| Compound | Symmetry | System | experiment | Functional | Computed smallest direct gap [eV] |
|---|---|---|---|---|---|
| V2O5 (vanadium pentoxide) | Pbam, no. 55 | at the lattice parameters of Ta2O5 | unstrained V2O5 (Pmmn): smallest direct gap 2.3 eV (powder, diffuse reflectance) | r²SCAN0 | 3.409 |